Calculated properties

Calculations on HfMo2Te2O12 (P-421c) with r2SCAN meta-GGA yield an atomic volume of 14.0 Å^3/atom.
Calculations on TaIr5BeP (P4/mmm) with r2SCAN meta-GGA yield an atomic volume of 13.2 Å^3/atom.
Calculations on sodium antimony disulfide (C2/m, no. 12) with r2SCAN meta-GGA yield an atomic volume of 23.6 Å^3/atom. In the lab, NaSbS2 (P-1) shows a volume of 23.95 Å³/atom (diffraction).
Calculations on Rb2HfSb2 (Ibam) with DFT (PBE) yield an atomic volume of 44.0 Å^3/atom.
With r2SCAN meta-GGA, we obtain for LaUSe5 (Pmmn, no. 59) an atomic volume of 24.3 Å^3/atom.
Calculations on NaCu4S4 (R-3m, no. 166) with r2SCAN meta-GGA yield an atomic volume of 16.9 Å^3/atom.
Calculations on K2B3O4F(BF4)2 (P1, no. 1) with DFT (PBE) yield an atomic volume of 14.9 Å^3/atom.
Calculations on Ta3RhB4 (Pmmm) (no spin) with DFT (PBE) yield an atomic volume of 10.9 Å^3/atom.
With r2SCAN meta-GGA, we obtain for YAuAs2 (P4/nmm) (no spin) an atomic volume of 20.4 Å^3/atom.
With r2SCAN+rVV10, we obtain for Ru2O5 (C2/c) an atomic volume of 10.4 Å^3/atom.
Calculations on thallium iron trichloride (C2/c, no. 15) with r2SCAN+U+rVV10 yield an atomic volume of 24.5 Å^3/atom.
Calculations on MgPdPtAg (F-43m) with r2SCAN meta-GGA yield an atomic volume of 15.9 Å^3/atom.
With r2SCAN+U, we obtain for LiMgVF7 (C2) an atomic volume of 11.0 Å^3/atom.
With r2SCAN meta-GGA, we obtain for CaNiC (P42/mmc) an atomic volume of 15.7 Å^3/atom.
Calculations on V3Mo2B6 (Cmmm, no. 65) with r2SCAN meta-GGA yield an atomic volume of 9.2 Å^3/atom.
With r2SCAN meta-GGA, we obtain for Cs2Al2Sb2O7 (P-3m1, no. 164) an atomic volume of 18.8 Å^3/atom.